Calculated properties

compound	space group	case	expt.	method	computed smallest direct gap [eV]
Mg3ZnO4	No. 65	-	-	PBE0	6.008
β-quartz silicon(IV) oxide	-	under biaxial strain of +3% in the (0001) plane	unstrained SiO2 (P42/mnm): optical gap = 8.75 eV (single crystal, 290 K, optical absorption threshold)	PBE0@PBE	8.439
In2WO6	No. 136	-	-	HSE06+D3(BJ)-ATM	2.943
epsilon-diindium trisulfide	-	-	In2S3 (β, I41/amd): smallest direct gap = 2.03 eV (300 K, optical)	HSEsol	1.335
CdBrI	-	sheet, isotropic in-plane strain of -0.8%	-	r2SCAN	3.133
Ge2SiN4	No. 11	(001) in-plane biaxial strain of +2.4%, no out-of-plane cell relaxation	-	HSE06@PBE	4.186
aluminum orthoniobate (AlNbO4)	No. 65	+2% axial strain in the [001] direction	-	GW (G0W0@PBE)	3.126
GeSi3	No. 160	under biaxial strain of +2% in the (0001) plane	-	GW (G0W0@PBE)	1.200
ZnInAlO4	No. 74	-	-	PBEsol+D3(BJ)	2.189
SnBiSbS4	No. 160	-	-	rVV10	0.491
KInP2S7	C2	+3% biaxial strain in the (010) plane	-	HSE06@PBE	3.050
ScTlS2	No. 194	under biaxial strain of +1.2% in the (10-10) plane	-	HSE06	2.768
HfZrS4	No. 65	-	-	GW (G0W0@PBE)	1.073
Al2Ga6Te3Se3S2	No. 6	at a pressure of 1.5 GPa	-	PBEsol+D3(BJ)	0.747
C3Si	No. 156	-	-	PBEsol	3.448
scheelite-type yttrium vanadate	-	-	YVO4 (zircon, I41/amd): band gap = 3.8 eV (single crystal, optical absorption and reflectance)	r2SCAN	3.077